Relaxed structures from a DFT study of Ir on Pb's site in PbS (Fm-3m)

They can include metastable forms and reference structures, such as a clean host or a free molecule. Learned potentials proposed many of the starting structures, and made any amorphous part.

A periodic cell (IrPb63S64, atomic moments summing to 0.7 μB), relaxed in r2SCAN+rVV10:
128
Lattice="-11.8838 0 11.8838 0 11.8838 11.8838 -11.8838 11.8838 0" pbc="T T T"
Pb -2.925 2.943 0.025
Pb -5.915 5.928 0.014
S -8.941 8.956 2.939
Pb -11.887 14.817 2.947
Pb -5.942 2.986 2.994
S -2.98 2.986 2.986
Pb -2.983 5.95 2.983
Pb -8.928 5.969 2.979
S -5.956 5.958 2.983
Pb -11.876 9.007 2.983
Pb -14.817 11.903 2.957
S -11.886 11.892 3.123
Pb -8.977 11.914 3.075
Pb -11.889 5.942 5.945
S -8.925 5.944 5.947
Pb -5.944 5.941 5.95
Pb -0.009 5.918 5.92
Pb -14.845 8.919 5.945
S -11.886 8.93 5.913
Pb -8.914 8.914 5.947
S -5.948 8.921 5.935
Pb -17.81 11.895 5.941
Pb -11.899 11.893 5.937
S -11.893 14.882 5.947
Pb -8.924 2.972 5.984
S -5.955 2.981 5.955
Pb -2.983 2.978 5.958
S -2.983 5.953 5.952
Pb -2.979 8.93 5.96
S -14.884 11.891 5.953
S -8.926 11.888 6.004
Pb -5.93 11.895 5.965
Pb -8.911 14.858 5.966
Pb -14.848 5.936 8.927
S -11.884 5.899 8.932
Pb -8.912 5.936 8.918
S -5.947 5.942 8.923
Pb -2.984 5.954 8.937
Pb -17.774 8.891 8.901
S -14.833 8.914 8.91
Pb -11.877 8.924 8.93
S -8.918 8.899 8.899
Pb -5.932 8.913 8.922
S -2.968 8.919 8.918
S -17.806 11.87 8.947
Pb -14.859 11.892 8.925
S -5.915 11.88 8.942
S -8.921 14.831 8.929
Pb -17.844 14.854 8.941
S -14.869 14.859 8.929
Pb -11.889 14.853 8.922
Pb -5.926 14.853 8.936
S -11.879 17.814 8.932
Pb -8.888 17.777 8.905
S -8.94 2.94 8.957
Pb -11.871 2.975 9.029
Pb -8.915 11.888 8.958
Pb -2.989 11.885 9.029
S -11.872 11.88 9.055
S -11.922 21.152 11.816
S -11.88 3.122 11.892
Pb -8.972 3.067 11.924
S -14.877 5.949 11.895
Pb -11.897 5.928 11.894
S -8.933 5.991 11.895
S -17.815 8.938 11.866
Pb -14.849 8.918 11.899
Pb -8.909 8.946 11.895
S -5.935 8.936 11.881
S -11.878 9.036 11.882
Pb -2.994 9.013 11.894
Pb -17.764 11.888 11.898
S -14.924 11.896 11.896
Pb -11.875 11.886 11.894
S -9.011 11.907 11.927
Pb -5.925 11.907 11.913
S -3.106 11.893 11.907
S -17.832 14.889 11.897
Pb -14.88 14.898 11.907
Pb -8.898 14.861 11.912
S -5.94 14.892 11.901
S -11.886 15.032 11.883
Pb -17.808 17.839 11.897
S -14.871 17.842 11.895
Pb -11.878 17.807 11.884
S -8.937 17.835 11.878
S -20.862 12.048 12.046
S -8.925 8.934 14.826
S -11.893 5.952 14.878
Pb -8.912 5.956 14.87
Pb -17.842 8.934 14.856
S -14.871 8.925 14.859
Pb -11.891 8.916 14.864
S -17.832 11.897 14.896
Pb -14.883 11.897 14.905
Pb -8.902 11.902 14.879
S -5.941 11.9 14.897
S -20.816 14.887 14.881
Pb -17.831 14.86 14.871
S -14.869 14.879 14.878
Pb -11.885 14.899 14.905
S -8.923 14.883 14.882
S -17.833 17.841 14.868
Pb -14.849 17.849 14.861
S -11.889 17.835 14.88
Pb -17.815 20.809 14.861
S -14.864 20.824 14.857
S -11.883 11.897 15.059
S -11.881 8.926 17.82
Pb -8.891 8.899 17.788
S -14.878 11.892 17.845
Pb -11.881 11.875 17.824
S -8.933 11.872 17.849
S -17.832 14.866 17.838
S -11.89 14.882 17.831
S -20.8 17.821 17.828
Pb -17.806 17.817 17.827
S -14.86 17.836 17.835
S -17.82 20.805 17.815
Pb -14.853 14.857 17.858
Pb -23.733 20.735 20.741
S -20.746 20.725 20.724
S -14.86 14.859 20.825
S -17.821 17.819 20.807
Pb -20.785 23.671 20.804
S -11.894 11.804 21.228
Ir -22.802 23.1 23.17
Pb -20.772 20.779 23.688

A periodic cell (IrPb26S27, charge -3), relaxed in r2SCAN+rVV10 with forces of up to 0.12 eV/Å left:
54
Lattice="8.9129 0 -8.9129 0 8.9129 -8.9129 8.9129 8.9129 0" pbc="T T T"
Pb 11.781 8.92 -14.862
Pb 8.884 11.799 -14.864
Pb 17.766 14.852 -14.851
S 11.848 11.897 -14.839
S 14.827 14.821 -14.794
S 8.86 8.884 -14.665
Pb 5.936 5.935 -11.858
Pb 11.849 5.985 -11.884
S 6.033 8.9 -11.857
S 11.95 8.955 -11.939
Pb 5.987 11.881 -11.874
Pb 11.878 11.885 -11.89
S 8.938 11.972 -11.882
S 11.949 14.864 -11.913
S 8.971 5.985 -11.792
Pb 8.902 8.907 -11.848
Pb 14.867 8.927 -11.798
S 14.865 11.897 -11.846
Pb 8.917 14.927 -11.777
Pb 11.719 14.929 -8.964
Pb 8.835 5.835 -8.879
S 5.891 5.89 -8.855
S 11.842 5.997 -8.93
Pb 14.815 5.954 -8.908
Pb 5.898 8.869 -8.906
Pb 11.85 8.901 -8.902
S 14.683 8.871 -8.861
Pb 14.848 11.789 -8.911
S 5.976 11.871 -8.87
Pb 8.876 11.858 -8.876
S 11.917 11.973 -8.915
S 8.854 2.679 -8.829
S 2.953 8.893 -8.781
S 8.837 14.679 -8.801
S 8.747 8.693 -8.7
S 2.959 5.923 -5.958
Pb 5.898 5.944 -5.951
Pb 11.805 5.937 -5.977
S 11.862 8.896 -6.029
Pb 14.841 8.891 -5.958
Pb 11.849 11.881 -6.001
S 5.897 2.978 -5.897
S 5.882 8.891 -5.871
Pb 8.897 8.876 -5.87
Pb 5.915 11.829 -5.941
S 8.875 11.889 -5.935
S 8.892 5.906 -5.841
S 3.086 3.103 -3.07
Pb 2.869 0.064 -2.873
S 5.993 5.925 -2.918
S 8.8 8.905 -2.887
Pb 0.095 2.826 -2.814
Ir 0.98 0.667 -0.918
Pb 2.811 2.827 -0.107

A periodic cell (IrPb63S64, charge -3), relaxed in r2SCAN+rVV10:
128
Lattice="-11.8838 0 11.8838 0 11.8838 11.8838 -11.8838 11.8838 0" pbc="T T T"
Pb -5.952 5.947 0.006
Pb -11.888 8.97 2.927
Pb -14.808 11.886 2.93
S -2.996 2.974 3.002
S -5.953 5.944 2.995
Pb -2.969 5.943 2.978
S -8.925 8.895 2.976
Pb -5.97 8.927 2.974
Pb -9.022 11.891 3.019
Pb -11.89 14.806 2.969
S -11.91 11.894 3.069
S -5.933 2.97 5.94
S -8.925 5.965 5.929
S -11.895 8.903 5.949
Pb -8.936 8.925 5.95
Pb -17.816 11.886 5.94
Pb -11.893 11.883 5.933
Pb -8.931 14.847 5.933
S -11.89 14.859 5.949
Pb -11.883 5.914 5.992
Pb -5.946 5.945 5.953
S -2.989 5.944 5.959
Pb -14.849 8.907 5.957
S -5.952 8.909 5.958
Pb -2.966 8.927 5.977
S -14.928 11.88 5.956
S -8.96 11.897 6.005
Pb -5.958 11.892 5.965
Pb -14.855 14.852 5.957
Pb -11.883 17.83 5.958
Pb -20.576 11.884 8.698
S -8.802 3.125 8.808
Pb -14.796 5.897 8.948
S -11.871 5.987 8.939
Pb -8.917 5.959 8.924
S -5.923 5.966 8.931
Pb -17.799 8.9 8.94
S -14.848 8.896 8.927
Pb -11.874 8.902 8.935
Pb -5.943 8.925 8.943
S -2.971 8.896 8.931
S -8.904 8.963 8.909
Pb -14.799 11.883 8.945
Pb -8.937 11.902 8.943
Pb -5.926 14.847 8.938
Pb -17.776 14.873 8.945
S -14.836 14.86 8.931
Pb -11.865 14.852 8.947
S -8.916 14.89 8.921
Pb -14.832 17.84 8.948
S -11.883 17.82 8.928
Pb -8.909 17.826 8.917
S -17.652 11.9 9.036
S -11.86 11.907 8.964
S -6 11.898 8.966
Pb -3.014 11.891 9.029
Pb -11.839 20.824 9.002
Pb -11.681 2.673 9.168
Ir -10.54 0.3 10.543
Pb -9.161 2.672 11.688
Pb -8.995 20.824 11.845
Pb -5.985 5.913 11.89
S -14.886 5.958 11.905
Pb -11.88 5.951 11.886
S -8.934 5.986 11.877
S -17.833 8.902 11.901
Pb -14.856 8.917 11.9
Pb -8.927 8.902 11.88
S -5.945 8.903 11.902
S -11.901 8.974 11.905
Pb -17.801 11.894 11.901
S -14.862 11.895 11.924
Pb -11.875 11.901 11.881
S -8.959 11.907 11.865
Pb -5.927 11.882 11.9
S -3.063 11.895 11.916
S -17.802 14.849 11.882
Pb -2.963 14.806 11.896
Pb -14.869 14.859 11.905
S -11.878 14.857 11.884
Pb -8.94 14.852 11.872
S -5.943 14.859 11.896
S -14.883 17.844 11.908
S -8.923 17.82 11.889
Pb -11.893 17.865 11.901
S -11.9 20.746 11.906
Pb -14.803 20.854 11.894
S -11.962 3.145 11.969
S -20.771 11.771 12.097
Pb -8.94 5.897 14.802
Pb -8.939 11.882 14.805
Pb -17.876 14.832 14.835
S -8.925 14.86 14.842
Pb -8.941 17.84 14.839
S -11.899 5.958 14.891
S -14.872 8.912 14.878
Pb -11.893 8.917 14.862
S -8.921 8.896 14.854
Pb -5.951 8.908 14.856
S -17.845 11.88 14.926
Pb -14.876 11.892 14.882
S -11.918 11.895 14.866
S -5.951 11.88 14.934
S -20.831 14.842 14.88
S -14.884 14.863 14.89
Pb -11.898 14.859 14.876
Pb -5.951 14.852 14.862
S -17.841 17.82 14.874
Pb -14.854 17.82 14.861
S -11.902 17.843 14.889
S -14.866 20.8 14.871
S -9.03 11.9 17.659
S -11.895 8.902 17.836
Pb -8.934 8.9 17.806
Pb -11.895 11.894 17.807
S -11.875 14.849 17.807
S -17.823 14.862 17.83
Pb -8.937 14.873 17.783
S -20.806 17.841 17.82
Pb -17.827 17.814 17.834
S -14.868 17.82 17.847
S -17.832 20.801 17.838
S -14.92 11.88 17.851
Pb -14.828 14.832 17.883
S -12.093 11.77 20.776
S -14.874 14.842 20.837
S -17.814 17.841 20.813
S -20.762 20.783 20.768

A periodic cell (IrPb63S64, charge -3), relaxed in r2SCAN+rVV10:
128
Lattice="-11.8838 0 11.8838 0 11.8838 11.8838 -11.8838 11.8838 0" pbc="T T T"
Pb -9.007 11.881 2.929
Pb -11.882 14.76 2.938
S -2.984 2.952 2.991
S -5.945 5.932 2.977
Pb -2.964 5.913 2.967
S -8.915 8.889 2.99
Pb -5.961 8.916 2.965
S -11.912 11.856 3.071
S -5.914 2.966 5.922
Pb -5.932 5.942 5.939
S -8.904 5.958 5.922
Pb -8.92 8.931 5.941
S -5.939 8.901 5.946
Pb -11.893 11.87 5.923
Pb -8.912 14.842 5.934
Pb -11.873 5.918 5.964
S -2.969 5.932 5.953
Pb -14.846 8.907 5.961
S -11.885 8.885 5.95
Pb -2.957 8.92 5.97
Pb -17.839 11.881 5.964
S -14.873 11.871 5.973
S -8.913 11.889 5.95
Pb -5.94 11.882 5.954
Pb -14.827 14.837 5.952
S -11.866 14.844 5.95
Pb -11.87 17.814 5.955
S -8.788 3.085 8.798
Pb -14.82 5.917 8.939
S -11.86 6.026 8.93
Pb -8.9 5.982 8.906
S -5.914 5.956 8.912
Pb -17.84 8.937 8.932
S -14.864 8.894 8.922
Pb -11.876 8.913 8.931
S -8.903 8.948 8.912
Pb -5.934 8.931 8.927
S -2.983 8.888 8.924
S -17.744 11.899 8.926
Pb -14.848 11.876 8.93
Pb -8.924 11.898 8.924
S -5.944 11.886 8.924
S -14.808 14.845 8.911
Pb -11.862 14.832 8.932
Pb -5.926 14.842 8.92
Pb -17.78 14.855 8.906
S -8.88 14.859 8.899
Pb -14.824 17.817 8.933
S -11.869 17.806 8.921
Pb -8.915 17.832 8.924
Pb -9.034 0.103 9.04
Pb -11.791 2.87 9.024
S -11.853 11.901 8.996
Pb -2.921 11.886 9.016
Pb -11.872 20.832 8.999
Ir -11.029 0.923 10.925
Pb -9.034 2.848 11.773
S -14.874 5.919 11.899
Pb -11.874 5.896 11.886
S -8.923 6.002 11.863
S -11.895 8.826 11.903
S -17.827 8.889 11.893
Pb -14.868 8.902 11.893
Pb -8.922 8.907 11.884
S -5.945 8.884 11.894
S -3.066 11.846 11.93
Pb -17.892 11.887 11.868
S -14.962 11.863 11.919
Pb -11.878 11.877 11.884
S -9 11.899 11.866
Pb -5.911 11.866 11.903
S -17.752 14.834 11.866
Pb -14.852 14.835 11.888
S -11.859 14.766 11.869
Pb -8.925 14.84 11.868
S -5.936 14.84 11.875
Pb -2.917 14.753 11.886
Pb -17.841 17.8 11.883
S -14.88 17.803 11.899
Pb -11.887 17.845 11.893
S -8.917 17.817 11.877
Pb -5.946 17.811 11.88
S -11.903 20.695 11.911
Pb -14.805 20.837 11.899
Pb -8.998 20.847 11.883
S -11.926 2.873 11.959
S -20.97 11.82 11.96
Pb -8.931 5.911 14.827
Pb -17.845 14.827 14.826
S -8.904 14.847 14.818
Pb -5.939 14.837 14.833
Pb -8.926 17.824 14.832
Pb -11.889 20.837 14.811
Pb -14.813 23.749 14.819
S -11.891 5.931 14.882
S -14.864 8.892 14.87
Pb -11.887 8.897 14.874
S -8.914 8.893 14.87
Pb -5.953 8.905 14.855
S -17.839 11.871 14.876
Pb -14.868 11.873 14.869
S -11.908 11.862 14.949
Pb -8.926 11.877 14.857
S -5.956 11.87 14.881
S -20.803 14.834 14.858
S -14.864 14.84 14.868
Pb -11.882 14.831 14.856
S -17.834 17.812 14.86
Pb -14.851 17.805 14.857
S -11.891 17.811 14.885
S -14.861 20.778 14.87
S -11.858 14.832 17.748
S -11.885 8.888 17.833
Pb -8.925 8.937 17.849
S -8.916 11.903 17.76
S -17.805 14.849 17.812
Pb -14.82 14.825 17.849
Pb -8.899 14.858 17.786
S -20.786 17.837 17.813
Pb -17.823 17.814 17.83
S -14.851 17.812 17.841
S -17.828 20.787 17.834
S -14.867 11.872 17.861
Pb -11.859 11.885 17.877
S -14.845 14.838 20.809
S -17.805 17.835 20.794
S -20.799 20.782 20.81
S -11.955 11.789 20.89

A periodic cell (IrPb26S27, charge -3), relaxed in r2SCAN+rVV10:
54
Lattice="8.9129 0 -8.9129 0 8.9129 -8.9129 8.9129 8.9129 0" pbc="T T T"
S 11.86 11.883 -14.903
S 9.076 8.825 -14.803
Pb 14.845 11.882 -14.827
S 14.773 14.845 -14.792
Pb 14.727 17.802 -14.722
S 11.967 8.895 -11.972
S 8.936 5.929 -11.943
Pb 11.906 11.84 -11.878
S 8.94 11.9 -11.884
S 14.885 11.895 -11.87
S 11.903 14.833 -11.923
Pb 8.946 14.867 -11.854
Pb 5.993 5.896 -11.798
Pb 2.939 8.904 -11.836
S 6.034 8.909 -11.767
Pb 8.91 8.934 -11.818
Pb 5.997 11.896 -11.824
S 14.772 8.813 -9.091
S 9.011 3.17 -9.01
S 11.915 5.936 -8.962
S 3.056 8.904 -9.003
S 8.956 8.971 -8.96
S 11.871 11.902 -8.955
S 8.948 14.845 -8.967
Pb 2.977 5.954 -8.915
S 5.964 5.959 -8.876
Pb 8.933 5.973 -8.911
Pb 5.937 8.887 -8.91
Pb 11.82 8.934 -8.906
Pb 3.013 11.849 -8.925
S 5.943 11.927 -8.895
Pb 8.959 11.946 -8.942
Pb 6.057 14.891 -8.855
Pb 6.231 2.662 -8.729
Ir 7.668 0.279 -7.694
Pb 8.765 2.677 -6.202
Pb 2.999 8.912 -6.052
S 2.919 5.925 -5.984
Pb 11.834 5.89 -5.959
S 8.861 5.953 -5.994
S 11.771 8.9 -6.037
Pb 11.842 11.892 -5.968
Pb 8.887 14.879 -6.021
Pb 5.976 5.948 -5.946
S 5.911 8.945 -5.912
Pb 8.914 8.885 -5.931
S 8.891 11.922 -5.95
S 5.832 3.099 -5.836
S 9.006 8.901 -3.064
S 2.993 2.971 -3.01
Pb 3.002 5.964 -2.964
Pb 6.064 8.919 -2.997
Pb 8.943 11.848 -2.995
S 5.959 5.934 -2.94

A periodic cell (IrPb63S64, charge -3), relaxed in r2SCAN+rVV10:
128
Lattice="-11.8838 0 11.8838 0 11.8838 11.8838 -11.8838 11.8838 0" pbc="T T T"
Pb -2.748 2.684 0.197
Ir -1.365 0.309 1.335
Pb -0.221 2.686 2.724
S -5.988 5.973 2.962
S -8.937 8.9 2.956
S -11.702 11.784 2.999
S -3.11 3.13 3.084
S -8.925 5.95 5.93
Pb -5.962 5.957 5.937
S -11.899 8.906 5.928
Pb -8.943 8.935 5.91
S -5.958 8.919 5.931
S -8.887 11.887 5.918
Pb -8.968 14.841 5.887
S -5.978 2.979 5.95
S -2.99 5.973 5.962
Pb -14.862 8.908 5.966
Pb -11.897 11.905 5.963
Pb -14.858 14.885 5.991
S -11.918 14.859 5.961
S -14.784 11.905 6.108
S -17.846 11.885 8.848
S -8.912 2.983 8.885
Pb -5.954 2.977 8.915
Pb -8.935 5.949 8.91
S -11.892 5.966 8.878
S -5.957 5.95 8.898
S -14.872 8.9 8.92
Pb -11.897 8.926 8.911
S -8.92 8.916 8.893
Pb -5.936 8.935 8.917
S -2.983 8.9 8.911
S -11.878 11.901 8.902
Pb -8.916 11.899 8.89
S -5.949 11.887 8.856
Pb -5.914 14.841 8.941
S -14.868 14.867 8.934
Pb -11.892 14.866 8.899
S -8.909 14.868 8.881
Pb -14.851 17.848 8.935
S -11.889 17.848 8.884
Pb -8.933 17.826 8.909
Pb -14.85 5.906 8.968
Pb -0.015 8.975 8.963
Pb -14.856 11.889 8.96
S -3.028 11.782 11.672
S -11.827 3.156 11.802
S -8.93 11.9 11.849
Pb -8.941 2.932 11.872
Pb -17.804 5.922 11.882
S -14.86 5.993 11.896
Pb -11.907 5.965 11.883
S -8.904 5.966 11.865
Pb -5.949 5.953 11.881
S -17.843 8.908 11.872
Pb -14.862 8.905 11.891
Pb -8.936 8.925 11.871
S -5.955 8.907 11.872
S -11.887 8.98 11.86
S -20.722 11.9 11.851
Pb -17.859 11.888 11.869
S -14.833 11.911 11.903
Pb -11.915 11.911 11.889
Pb -5.989 11.904 11.871
S -17.843 14.867 11.876
Pb -14.851 14.859 11.901
S -11.91 14.868 11.883
Pb -8.925 14.866 11.866
S -5.989 14.858 11.89
S -14.869 17.826 11.885
S -8.91 17.848 11.863
Pb -11.895 17.869 11.87
S -11.891 20.744 11.864
Pb -14.796 20.834 11.922
Pb -8.988 20.859 11.874
Pb -20.781 11.9 14.742
Pb -8.994 5.907 14.826
Pb -14.874 5.969 14.848
S -11.922 5.991 14.833
Pb -17.847 8.934 14.832
Pb -11.917 8.905 14.837
S -8.947 8.901 14.845
Pb -5.992 8.908 14.836
S -17.796 11.902 14.816
Pb -14.856 11.909 14.83
S -11.929 11.911 14.805
Pb -8.986 11.89 14.829
S -6.133 11.905 14.753
S -20.803 14.85 14.818
Pb -17.863 14.854 14.836
Pb -11.927 14.859 14.825
S -8.962 14.867 14.839
Pb -6.016 14.885 14.834
S -17.864 17.846 14.849
S -11.91 17.826 14.842
Pb -8.96 17.847 14.826
Pb -11.947 20.834 14.771
S -14.892 8.968 14.865
S -14.882 14.9 14.854
Pb -14.88 17.837 14.856
S -14.914 20.792 14.888
Pb -3.209 11.893 15.066
Pb -11.906 5.923 17.78
Pb -14.858 8.934 17.821
S -11.9 8.908 17.816
Pb -8.945 8.913 17.811
Pb -17.83 11.898 17.804
S -14.844 11.902 17.768
Pb -11.895 11.889 17.833
S -8.881 11.885 17.813
Pb -5.973 11.893 17.832
S -17.855 14.866 17.827
Pb -14.862 14.854 17.836
S -11.904 14.867 17.816
Pb -8.941 14.861 17.813
S -20.814 17.827 17.807
Pb -17.847 17.818 17.823
S -14.876 17.846 17.837
Pb -11.905 17.837 17.809
S -17.847 20.808 17.82
S -11.878 11.899 20.696
Pb -14.768 11.899 20.752
Pb -8.982 11.894 20.841
S -14.845 14.85 20.775
Pb -11.897 14.816 20.8
S -17.835 17.828 20.787
S -20.808 20.805 20.782
Pb -17.837 20.796 20.803

A periodic cell (IrPb63S64, charge -2, atomic moments summing to 0.7 μB), relaxed in r2SCAN+rVV10:
128
Lattice="-11.8838 0 11.8838 0 11.8838 11.8838 -11.8838 11.8838 0" pbc="T T T"
Pb -8.966 8.96 0.005
Pb -2.864 0.011 2.872
Pb -8.966 11.883 2.92
S -2.948 2.954 2.957
S -5.936 5.934 2.972
S -8.91 8.91 2.981
Pb -5.943 8.906 2.962
Pb -11.876 14.789 3.005
S -11.862 11.872 3.078
S -5.961 2.966 5.926
Pb -2.98 2.961 5.922
Pb -5.951 5.932 5.937
S -2.98 5.942 5.926
Pb -0.014 5.947 5.945
Pb -14.857 8.928 5.928
S -11.892 8.886 5.936
Pb -8.927 8.908 5.948
S -5.95 8.904 5.938
S -14.855 11.882 5.918
Pb -11.899 11.872 5.916
Pb -5.952 11.878 5.938
S -8.918 5.932 5.954
S -8.895 11.877 5.962
S -11.896 14.847 5.979
Pb -8.932 14.849 5.952
S -8.93 2.958 8.941
Pb -5.966 2.96 8.909
Pb -8.95 5.917 8.931
S -5.962 5.943 8.91
Pb -2.98 5.932 8.908
S -11.91 5.987 8.947
Pb -17.843 8.928 8.915
S -14.866 8.938 8.905
Pb -11.896 8.916 8.919
S -8.918 8.904 8.918
Pb -5.953 8.916 8.918
S -2.99 8.895 8.9
S -17.853 11.882 8.925
Pb -14.864 11.893 8.902
Pb -8.931 11.878 8.91
S -5.966 11.888 8.935
S -14.884 14.844 8.887
Pb -11.908 14.844 8.936
S -8.956 14.852 8.921
Pb -5.997 14.861 8.902
S -11.903 17.817 8.93
Pb -8.941 17.825 8.922
Pb -9.018 0.013 9.023
S -11.887 11.892 9.017
Pb -11.907 20.838 9.003
S -2.679 11.821 11.814
S -8.88 5.938 11.891
Pb -5.939 5.941 11.878
S -14.819 5.981 11.861
Pb -11.893 5.997 11.878
S -17.834 8.886 11.882
Pb -14.852 8.912 11.874
S -11.887 8.911 11.886
Pb -8.9 8.909 11.883
S -5.952 8.9 11.882
S -20.697 11.873 11.911
Pb -17.86 11.873 11.877
S -14.752 11.891 11.883
Pb -11.891 11.893 11.884
S -8.781 11.878 11.889
Pb -5.924 11.896 11.866
Pb -20.761 14.79 11.899
S -17.789 14.844 11.877
S -11.911 14.783 11.863
S -6.048 14.829 11.864
Pb -14.838 14.851 11.863
Pb -8.925 14.854 11.882
S -14.839 17.817 11.868
Pb -11.885 17.847 11.889
S -8.874 17.824 11.893
Pb -5.937 17.808 11.878
S -11.885 20.699 11.887
Pb -14.767 20.834 11.868
S -11.706 3.067 12.059
Pb -14.841 5.913 14.821
Pb -8.924 5.923 14.845
Pb -5.926 8.919 14.847
Pb -14.86 11.879 14.843
Pb -5.928 14.841 14.826
Pb -17.823 14.851 14.841
S -14.854 14.856 14.815
Pb -11.889 14.853 14.846
Pb -14.849 17.831 14.83
Pb -11.885 20.841 14.807
S -11.882 5.941 14.887
S -14.857 8.901 14.853
Pb -11.888 8.908 14.873
S -8.905 8.904 14.865
S -17.821 11.876 14.88
Pb -8.9 11.886 14.867
S -5.922 11.88 14.864
S -20.771 14.839 14.888
S -8.896 14.85 14.875
S -17.821 17.824 14.86
S -11.88 17.828 14.895
Pb -8.919 17.822 14.852
S -14.848 20.793 14.864
S -11.88 11.875 15.003
S -11.911 14.829 17.721
Pb -14.855 8.915 17.822
S -11.894 8.906 17.817
Pb -8.928 8.925 17.844
S -14.84 11.889 17.81
Pb -11.905 11.895 17.848
Pb -5.96 11.885 17.819
Pb -8.947 14.838 17.845
S -17.852 14.851 17.805
Pb -14.873 14.864 17.778
S -20.797 17.826 17.834
Pb -17.837 17.833 17.816
S -14.86 17.835 17.803
Pb -11.898 17.808 17.833
S -17.833 20.791 17.822
S -8.914 11.881 17.86
S -14.971 14.936 20.687
Pb -14.836 11.921 20.825
S -17.852 17.834 20.796
Pb -14.877 17.856 20.779
S -20.793 20.789 20.81
Pb -12 14.762 20.868
S -11.965 11.825 21.1
Ir -12.604 13.08 23.064
Pb -14.791 14.766 23.659

A periodic cell (IrPb26S27, charge -2, atomic moments summing to 0.9 μB), relaxed in r2SCAN+rVV10:
54
Lattice="8.9129 0 -8.9129 0 8.9129 -8.9129 8.9129 8.9129 0" pbc="T T T"
Pb 17.767 14.896 -14.933
Pb 11.786 8.906 -14.75
S 11.884 11.885 -14.81
S 14.865 14.874 -14.793
S 8.89 8.94 -14.711
Pb 3.128 8.895 -12.017
Pb 11.841 5.91 -11.893
Pb 8.902 8.924 -11.884
S 11.96 8.943 -11.868
Pb 17.79 11.83 -11.859
Pb 11.838 11.914 -11.92
Pb 14.859 14.834 -11.896
S 11.993 14.851 -11.909
S 8.983 5.951 -11.813
S 6.058 8.943 -11.778
Pb 14.828 8.917 -11.817
S 14.923 11.918 -11.833
S 8.98 11.956 -11.814
Ir 1.316 9.026 -9.936
Pb 11.739 14.881 -9.002
S 5.968 5.946 -8.853
Pb 8.877 5.935 -8.924
S 11.912 5.933 -8.906
Pb 14.809 5.953 -8.935
Pb 6.052 8.923 -8.894
Pb 11.896 8.878 -8.893
S 14.798 8.916 -8.855
Pb 14.808 11.849 -8.931
S 5.983 11.913 -8.864
Pb 8.859 11.949 -8.921
S 11.921 11.914 -8.886
S 8.837 3.137 -8.815
S 8.907 14.821 -8.833
S 8.887 8.96 -8.746
S 3.148 8.761 -8.63
Pb 8.847 2.966 -5.987
Pb 11.803 5.89 -6.048
Pb 5.879 5.959 -6.001
Pb 8.909 8.932 -5.96
S 11.855 8.906 -6.037
Pb 14.877 8.913 -6.046
Pb 5.851 11.865 -6.022
Pb 11.806 11.9 -6.026
S 5.955 2.993 -5.878
S 2.984 5.933 -5.903
S 8.921 5.957 -5.834
S 5.917 8.933 -5.844
S 8.914 11.931 -5.849
S 3.087 3.046 -3.029
Pb 5.95 3.006 -2.978
S 6.019 5.963 -2.913
Pb 8.899 6.028 -2.911
S 8.842 8.969 -2.83
Pb 2.64 2.624 -0.222

A periodic cell (IrPb26S27, charge +3), relaxed in HSE06:
54
Lattice="8.9129 0 -8.9129 0 8.9129 -8.9129 8.9129 8.9129 0" pbc="T T T"
Ir 8.92 8.92 -17.819
Pb 14.912 14.931 -17.799
S 8.947 8.925 -15.373
Pb 8.928 6.006 -14.868
Pb 5.962 8.921 -14.851
Pb 8.905 11.825 -14.898
S 14.925 14.863 -14.922
S 11.914 11.926 -14.824
Pb 14.845 11.892 -14.848
Pb 11.904 14.864 -14.836
Pb 5.959 5.958 -11.864
Pb 2.976 8.922 -11.863
S 5.954 8.892 -11.868
Pb 8.939 8.934 -11.892
Pb 11.891 11.892 -11.893
S 14.857 11.869 -11.882
S 8.878 5.94 -11.82
S 11.814 8.921 -11.814
Pb 14.888 8.936 -11.849
S 8.889 11.872 -11.837
Pb 8.939 14.931 -11.824
S 11.815 14.862 -11.815
S 8.909 2.407 -8.914
S 6.01 5.938 -8.947
Pb 2.957 6.007 -8.899
Pb 8.931 6.03 -8.895
S 11.857 5.972 -8.873
S 2.453 8.926 -8.882
Pb 5.937 8.933 -8.887
S 8.924 8.924 -8.902
Pb 11.915 8.916 -8.91
S 15.386 8.917 -8.934
Pb 2.929 11.825 -8.921
Pb 8.914 11.818 -8.911
Pb 14.887 11.842 -8.911
S 5.987 11.87 -8.935
S 11.834 11.904 -8.862
S 8.933 15.434 -8.895
S 6.025 2.979 -5.995
S 8.954 5.971 -5.971
S 6.017 8.923 -6.006
S 11.875 8.948 -5.954
S 8.964 11.902 -5.987
Pb 2.97 2.977 -5.945
S 2.985 5.97 -5.927
Pb 5.954 5.954 -5.915
Pb 2.965 8.911 -5.948
Pb 8.915 8.915 -5.906
Pb 5.94 2.978 -2.971
S 5.928 5.914 -2.985
Pb 2.998 5.955 -2.959
S 2.917 2.979 -2.889
Pb 8.914 11.842 -2.94
S 8.888 8.917 -2.44
